First-principles data

crystal, space group, system, observed, method, remark, highest zone-center phonon [cm⁻¹]
hexagonal CaPt₃Si₂, "P6/mmm, #191", -, -, GGA-PBEsol, without LO-TO splitting, 400
tetragonal CdMg₂O₅Zn₂, "I4̄m2, #119", -, -, SevenNet-0 (machine-learned potential), without LO-TO splitting, 574
hexagonal GaMg₃N₃, "P6₃/mmc, #194", -, -, r²SCAN, without LO-TO splitting, 870
Rh6AgCu, C2/m, -, -, SevenNet-0 (machine-learned potential), without LO-TO splitting, 193
hexagonal Cu₃IrNb₂, "P6₃/mmc, #194", -, -, MACE-MPA-0 (machine-learned potential), without LO-TO splitting, 330
cubic AlPtTcTi, "F4̄3m, #216", -, -, vdW-DF2, without LO-TO splitting, 285
rhombohedral Al₂Co₅Zr, "R3̄m, #166", -, -, GGA-PBEsol, doubtful; without LO-TO splitting, 340
tetragonal CrIr₆Sc, "P4/mmm, #123", -, -, DFT-LDA, without LO-TO splitting, 296
tetragonal carbon disulphide, "P4₂/mnm, #136", at 0.5 GPa, CS2 (Cmce) at ambient pressure: highest zone-centre phonon 1530 cm⁻¹ (ATR infrared), HSE06+D3, without LO-TO splitting, 1550
hexagonal CuLu₃Se₇Sn, "P6₃, #173", -, -, MACE-MPA-0 (machine-learned potential), doubtful; without LO-TO splitting, 244
cubic RhTaW₂, "Fm3̄m, #225", -, -, BEEF-vdW, without LO-TO splitting, 185
orthorhombic Cu₄MnPd₃, "Immm, #71", -, -, MACE-MPA-0 (machine-learned potential), without LO-TO splitting, 217
Cd3Hg3SSe5, Cm, -, -, MACE-MPA-0 (machine-learned potential), without LO-TO splitting, 237
SrSi2-type barium silicide, -, -, "BaSi2 (orthorhombic, Pnma): highest zone-centre phonon 486 cm⁻¹ (film, Raman microscopy)", GGA-PBEsol, without LO-TO splitting, 369
tetragonal Co₃Ga₂, "P4/mmm, #123", -, -, MACE-MPA-0 (machine-learned potential), without LO-TO splitting, 230
rhombohedral As₂BaO₄, "R3̄m, #166", -, -, MACE-MPA-0+D3(BJ) (machine-learned potential), without LO-TO splitting, 793
cubic AgLa₂Si, "Fm3̄m, #225", -, -, optB86b-vdW, without LO-TO splitting, 188
SrV10O15, Cmce, +1% uniaxial strain along [010], -, r²SCAN, doubtful; without LO-TO splitting, 617
MoFe3, Cmcm, -, -, MACE-MPA-0 (machine-learned potential), without LO-TO splitting, 236
tetragonal Sc₂ZnZr, "P4/mmm, #123", -, -, SevenNet-l3i5 (machine-learned potential), without LO-TO splitting, 170
tetragonal CdN₂Ti, "I4̄2d, #122", -, -, r²SCAN, without LO-TO splitting, 795
rhombohedral Au₂C₃Ga₂, "R3m, #160", -, -, PET-MAD-S 1.6 (machine-learned potential), without LO-TO splitting, 618
monoclinic Li₂SiSn₃Te₆, "C2/m, #12", -, -, PET-OMAD-S (machine-learned potential), without LO-TO splitting, 263
hexagonal Cu₆SbSn, "P6̄m2, #187", -, -, GGA-PBEsol, without LO-TO splitting, 217
tetragonal AsGaIn₄N₄, "I4̄m2, #119", -, -, GFN1-xTB (tight binding), without LO-TO splitting, 448
NaLiPb2Cl6, R3, -, -, MACE-MPA-0 (machine-learned potential), without LO-TO splitting, 219
Mn3FeNi4, P4/mmm, -, -, PET-OMat-S (machine-learned potential), without LO-TO splitting, 256
hexagonal AgCuTi, "P6/mmm, #191", -, -, PET-OMAD-S (machine-learned potential), without LO-TO splitting, 274
tetragonal FeInNZn₂, "P4/mmm, #123", -, -, HSE, not the ground state; doubtful; without LO-TO splitting, 590
monoclinic CaP₄Sc₂Ti, "P2/m, #10", -, -, MACE-MPA-0 (machine-learned potential), without LO-TO splitting, 359
monoclinic C₁₈H₁₆S₂, "P2₁/c, #14", at 3 GPa, -, rVV10, doubtful: the cell isn't fully relaxed; without LO-TO splitting, 3161
HfTa2N, Cmc21, -, -, MACE-MPA-0 (machine-learned potential), doubtful: it relaxed to a cell whose proportions differ from the given one's by over 8%; without LO-TO splitting, 538